DFT results

[PBE] magnetite (Fe3O4) (space group Fd-3m, cubic), -0.8% biaxial strain in the (001) plane: net magnetic moment μ = 0.57 μB per atom [observed: unstrained Fe3O4 (Fd-3m): saturation moment per atom = 0.586 μB (approximate)]
[optB88-vdW] TaNbAs2 (space group Imm2), -0.5% biaxial strain in the (001) plane: volume per atom = 17.9 A^3/atom
[PET-MAD-S 1.6 (machine-learned potential)] InGaP2 (space group R3m, rhombohedral), on the lattice of InGaAs2 (remark: without LO-TO splitting): highest optical phonon frequency at Γ = 305 cm⁻¹ [observed: unstrained InGaP2 (alloy, F-43m): highest zone-centre phonon = 372 cm⁻¹ (infrared transmission)]
[PBEsol] Hg3Zn (space group Pm-3m, cubic): volume per atom = 21.0 A^3/atom
[PBEsol] wurtzite BN, +1.5% uniaxial strain along [0001]: a-axis length = 2.540 Å, unit-cell parameter c = 4.268 Å, crystal density = 3.455 g/cc, mean distance to the closest neighbouring atom = 1.561 Å, minimum distance from N to its nearest neighbors = 1.561 Å, longest center-to-vertex distance in the N coordination polyhedron = 1.599 Å [observed: unstrained BN (w-BN, P63mc): a = 2.55, c = 4.213 Å (298 K, X-ray structural analysis); unstrained BN (wurtzite, P63mc): density = 3.48 g/cm³ (300 K)]
[MACE-MPA-0 (machine-learned potential)] Ga3BAs4 (space group P-43m): B_0 = 72 GPa
[PET-OMat-S (machine-learned potential)] NaHgCl2 (space group P4/mmm, tetragonal): single-crystal elastic constant C44 = 7.17 GPa, isotropic Poisson ratio (VRH) = 0.414, longitudinal wave speed c_L in a polycrystal = 2.665 km s⁻¹, transverse wave speed c_T in a polycrystalline solid = 1.019 km s⁻¹, Debye temperature from elastic wave velocities = 116.2 K
[r2SCAN] tetragonal Ta5Si3, started as Fmmm: DOS near E_F (about ±0.4 eV) = 0.324 states/eV per atom